compound & symmetry & case & method & V/N [Å3/atom] & measured \\
\hline
ZrTaC2 & Pmm2 & -1.5% equibiaxial strain in (001) & SevenNet-l3i5 (machine-learned potential) & 11.9 & - \\
Cu3Se2Te & P3m1 & - & DFT-PBEsol & 20.3 & - \\
HfNbO4 & I41/amd & +0.75% equibiaxial strain in (100) & PET-OMAD-S (machine-learned potential) & 10.5 & - \\
Si4CGe3 & Amm2 & -3% [100] uniaxial strain & GFN1-xTB (tight binding) & 19.4 & - \\
RhCu & Pmmn & - & DFT-PBE & 13.3 & - \\
ZrW2TiSi4 & Pmm2 & - & PET-OMat-S (machine-learned potential) & 15.8 & - \\
Zr3TiSi4 & Pm & - & DFT-PBEsol & 16.6 & - \\
TiSn2SSe5 & P3m1 & +3% uniaxial strain along [11-20] & PBE+D3(BJ) & 23.7 & - \\
Zn2SnGeO6 & R3 & - & DFT-PBE & 11.1 & - \\
Ga3Li & Pm-3m & -1.6% equibiaxial strain in (111) & PET-OMAD-S (machine-learned potential) & 15.7 & - \\
15R-zinc sulphide & - & - & MACE-MPA-0+D3(BJ) (machine-learned potential) & 19.5 & volume = 19.85 Å³/atom (15-layer polytype, diffraction) \\
tantalum nitride (TaN) & P63/mmc & - & optB86b-vdW & 10.6 & volume = 9.89 Å³/atom (diffraction) \\
Pb2HfNbO6 & P4/mmm & - & DFT-PBEsol & 13.5 & - \\
Li2PtGa & F-43m & - & DFT-PBEsol & 13.6 & volume = 13.97 Å³/atom (diffraction) \\
Tl6Sb5Bi & P-4m2 & -1% [100] uniaxial strain & DFT-PBE & 39.7 & - \\
ScHf5 & P-62m & - & DFT-r2SCAN & 22.5 & - \\